Calculated properties

According to MS2, Ti3SiC2 (P6_3/mmc) has an elastic constant C33 of 383 GPa, an elastic constant C44 of 164 GPa and an elastic constant C66 of 150 GPa. At the r2SCAN meta-GGA level, 2H-MoSe2 shows an elastic constant C33 of 20.5 GPa, an elastic constant C44 of 7.6 GPa and an elastic constant C66 of 64.8 GPa. In experiments on it, the C33 is 54.9 GPa (femtosecond pump-probe), the C44 is 17.75 GPa (Raman spectroscopy) and the C66 is 71 GPa (single crystal, micro-Brillouin light scattering). According to revTPSS, B2 TiFe has an elastic constant C33 of 427 GPa, an elastic constant C44 of 93.4 GPa and an elastic constant C66 of 93.4 GPa. Experimentally, it has a C44 of 74.9 GPa (B2 (CsCl type), ultrasonic resonance and velocity). At the PBE0 level, the chromium oxide Cr2O3 (R-3c) shows an elastic constant C33 of 371 GPa, an elastic constant C44 of 163 GPa and an elastic constant C66 of 115 GPa. In experiments on it, the C33 is 362 GPa (eskolaite, 298 K) and the C44 is 159 GPa (single crystal). At the SCAN level, alpha-Sn shows an elastic constant C33 of 63.6 GPa, an elastic constant C44 of 28.8 GPa and an elastic constant C66 of 28.8 GPa. Experiment gives it a C44 of 36.2 GPa (inelastic neutron scattering). According to LAK, sursassite (Mn2Al3Si3O11(OH)3) has an elastic constant C33 of 289 GPa, an elastic constant C44 of 63.7 GPa and an elastic constant C66 of 95.8 GPa. At the BLYP level, the yttrium boride YB6 (Pm-3m) shows an elastic constant C33 of 437 GPa, an elastic constant C44 of 35.7 GPa and an elastic constant C66 of 35.7 GPa. According to rev-vdW-DF2, ilmenite FeTiO3 (R-3) has an elastic constant C33 of 251 GPa, an elastic constant C44 of 35.9 GPa and an elastic constant C66 of 75.6 GPa.